Simulation summary

We ran LDA on BeCd3Se4 in R3m, #160 and found that its calculated smallest direct gap is 0.595 eV.

We ran MVS on In2Al2GaP4As in Imm2, #44 and found that its hole mass (harmonic mean over directions) is 0.384 m_e.

When Mo3In in Pm-3n, #223 is calculated with r2SCAN, the density is 10.10 g/cm³, the mean distance to the nearest neighbour is 2.624 Å, the lattice constant a is 5.097 Å and the mean distance from the In site to its 12 nearest neighbours is 2.849 Å.

When LaPtGa3 in I4mm, #107 is calculated with vdW-DF2, the volume is 22.6 Å³/atom.

When Hf2OSe in R3m is calculated with AM05, the density of states within about 0.2 eV of the Fermi level is 0.429 states/eV per atom and the mean Fermi velocity is 4.767 10⁵ m/s.

When IrGa2 in Immm, #71 is calculated with r2SCAN, the volume is 14.3 Å³/atom. As measured, IrGa2 (Cmcm) has a volume of 15.32 Å³/atom (diffraction).

When YTa2Si2C in P4/mmm is calculated with HISS, the calculated band gap is 0.00 eV.

We ran PBEsol on YSc2GaN4 in Cmmm, #65 (ε_biax = -2.4% in the (001) plane) and found that its energy relative to the unstrained cell is 17.50 meV/atom and its mean in-plane stress, positive in tension is -10.14 GPa.